{"compound": "Al5P4As", "space_group": "R3m", "system": "Ge substituting for P (site 1 of 4), 1 in 12", "method": "LDA", "theoretical widest gap near the Fermi level [eV]": 0.903, "theoretical gap between filled and empty levels [eV]": 0.000}
{"compound": "Ba2ZrTiO6", "space_group": "Fm-3m", "system": "Fe substituting for Ti, 1 in 4", "method": "PBEsol", "remark": "doubtful: the moment doesn't fit the electron count, so bands are partly filled on this k-mesh", "theoretical widest gap near the Fermi level [eV]": 0.787, "theoretical gap between filled and empty levels [eV]": 0.000, "measured": "undoped Ba2ZrTiO6 (alloy, Pm-3m): band gap 3.3 eV (diffuse reflectance)"}
{"compound": "tetragonal scheelite BiVO4", "method": "PBEsol+U", "theoretical widest gap near the Fermi level [eV]": 2.396, "theoretical gap between filled and empty levels [eV]": 2.396}
{"compound": "SnSe2", "system": "sheet", "method": "PBE", "theoretical widest gap near the Fermi level [eV]": 0.800, "theoretical gap between filled and empty levels [eV]": 0.800}
{"compound": "Cd2STe", "space_group": "R3m", "method": "HSE06", "theoretical widest gap near the Fermi level [eV]": 1.026, "theoretical gap between filled and empty levels [eV]": 1.026}
{"compound": "Hf2TiS6", "space_group": "P-1", "method": "r²SCAN+rVV10", "theoretical widest gap near the Fermi level [eV]": 0.742, "theoretical gap between filled and empty levels [eV]": 0.742}
{"compound": "GeSb2S2Te2", "system": "sheet", "method": "LDA (VWN)", "theoretical widest gap near the Fermi level [eV]": 0.248, "theoretical gap between filled and empty levels [eV]": 0.248}
{"compound": "NaLiAg2Cl4", "space_group": "Pmm2", "system": "Pb substituting for Li, 1 in 4", "method": "PBEsol", "theoretical widest gap near the Fermi level [eV]": 1.583, "theoretical gap between filled and empty levels [eV]": 0.000}